Simulation summary

Q: What does r2SCAN give for GaSb (P4/nmm)?
A: The density of states within about 0.2 eV of the Fermi level is 0.465 states/eV per atom and the mean Fermi velocity is 8.961 10⁵ m/s.

Task: estimate the LDA result for Ag2 Au1 Sb3 (Amm2).
Answer: calculated band gap 0.00 eV

Q: What does HSE06 give for N4 V1 Zn4 (P-43m) (at 10 GPa)?
A: The magnetic moment is 0.11 μB/atom.

Q: What does PBE give for C1 N5 Nb1 Ta4 W1 (Pm)?
A: The lattice constant a is 5.212 Å, the lattice constant b is 2.913 Å, the lattice constant c is 9.123 Å, the density is 12.98 g/cm³, the mean distance to the nearest neighbour is 2.078 Å and the β of the conventional cell is 90.00 °.

Task: estimate the GFN1-xTB (tight binding) result for Mo1 S4 Zr1 (P-6m2) (-1.6% [0001] uniaxial strain) (remark: doubtful: it relaxed to a cell whose proportions differ from the given one's by over 8%).
Answer: energy relative to the unstrained cell 1.305 meV/atom and uniaxial stress, positive in tension -1.311 GPa

Task: estimate the optB88-vdW result for C2 Hf3 N6 Nb5 (Amm2) (+2% (001) biaxial strain, out-of-plane dimension fixed).
Answer: density of states within about 0.4 eV of the Fermi level 0.350 states/eV per atom

Q: What does PBEsol give for InBNP (P3m1) (at 12 GPa)?
A: The volume is 12.7 Å³/atom.

Task: estimate the LDA result for Au1 Cd3 (Pm-3m).
Answer: density of states within about 0.2 eV of the Fermi level 0.293 states/eV per atom

Task: estimate the PBEsol result for anatase HfO2 (I41/amd) (+1% biaxial strain in the (001) plane) (remark: doubtful).
Answer: hole mass (harmonic mean over directions) 1.645 m_e

Q: What does PBE+U give for K1 Mn1 O2 Tl1 (Ama2)?
A: The lattice constant a is 6.976 Å, the lattice constant b is 11.31 Å and the lattice constant c is 10.02 Å.

Task: estimate the PBEsol result for Al2 As6 In5 P1 (Imm2).
Answer: volume 26.2 Å³/atom

Task: estimate the PBEsol result for ScInN2 (R-3m) (+1.2% biaxial strain in the (0001) plane) (remark: without LO-TO splitting).
Answer: highest zone-center phonon 566 cm-1

Q: What does PBEsol give for Zintl phase NaIn?
A: The volume is 24.6 Å³/atom.
As measured, NaIn (Fd-3m) has a volume of 24.63 Å³/atom (diffraction).

Q: What does PBE give for B2 Co5 Sc3 (P4/mbm)?
A: The largest spin moment on one atom is 0.000 μB.

Task: estimate the PBE+D3(BJ) result for CuInBr4 (C2/m).
Answer: electron effective mass 0.39 m_e

Task: estimate the PET-OMAD-S (machine-learned potential) result for Bi1 Ge1 Te2 (C2/m) (remark: doubtful: it relaxed to a cell whose proportions differ from the given one's by over 8%).
Answer: bulk modulus 53 GPa